Simulation summary

Task: estimate the hybrid DFT (HSE06) result for trigonal Cu2Si3 (P-3m1).
Answer: calculated E_gap 0.00 eV

Q: What does HSE06+D3 give for CS2 (P42/mnm)?
A: The calculated E_gap is 4.05 eV.

Q: What does optB86b-vdW give for hexagonal HfZr5O6 (P-62m)?
A: The calculated E_gap is 0.00 eV.

Q: What does hybrid DFT (HSE06) give for rhombohedral Mo2Sb3 (R-3c)?
A: The calculated E_gap is 0.00 eV.

Q: What does DFT (LDA) give for Ti5In (Cmmm) (+1.5% uniaxial strain along [010])?
A: The calculated E_gap is 0.00 eV.

Task: estimate the DFT (r2SCAN) result for cubic ZnN (F-43m).
Answer: calculated E_gap 0.00 eV

Task: estimate the hybrid DFT (HSE06) result for BiGaSeO6 (P312) (on the lattice of BiGaTeO6) (remark: doubtful: two programs disagree under PBEsol).
Answer: calculated E_gap 2.99 eV

Task: estimate the DFT (r2SCAN) result for orthorhombic Zn2PN3 (Cmce).
Answer: calculated E_gap 2.07 eV
Experiment gives Zn2PN3 (Cmc21) a band gap of 3.7 eV (powder, diffuse reflectance).

Q: What does hybrid DFT (HSE06) give for rhombohedral HfPd4Al3 (R-3m)?
A: The calculated E_gap is 0.00 eV.

Task: estimate the hybrid DFT (HSE06) result for monoclinic AuGa (P2_1/m) (on the lattice of AuAl).
Answer: calculated E_gap 0.00 eV
Measurements on unstrained AuGa (B31) find a band gap of 0 eV (a metal, no gap).

Q: What does r2SCAN0 give for tetragonal AgAlSe2 (P4_2/m)?
A: The calculated E_gap is 4.51 eV.
Experiment gives AgAlSe2 (chalcopyrite, I-42d) a band gap of 2.55 eV.

Q: What does HSE06+D3 give for α-CO (P2_13) (-3.6% uniaxial strain along [001], other dimensions held) (remark: doubtful: the cells may differ in a second way, such as a distortion that only some of them made, so their differences needn't come from the stated change)?
A: The calculated E_gap is 7.81 eV.

Task: estimate the HSE06+D3 result for orthorhombic CClF3 (Cmc2_1) (at 3 GPa).
Answer: calculated E_gap 8.82 eV

Q: What does HSE06+D3(BJ) give for monoclinic C34H24S2 (C2/c)?
A: The calculated E_gap is 1.37 eV.

Task: estimate the HSE06+D3 result for AsOF (Cc).
Answer: calculated E_gap 5.54 eV

Task: estimate the QSGW result for cubic Ca2ScTaO6 (Fm-3m).
Answer: calculated E_gap 6.30 eV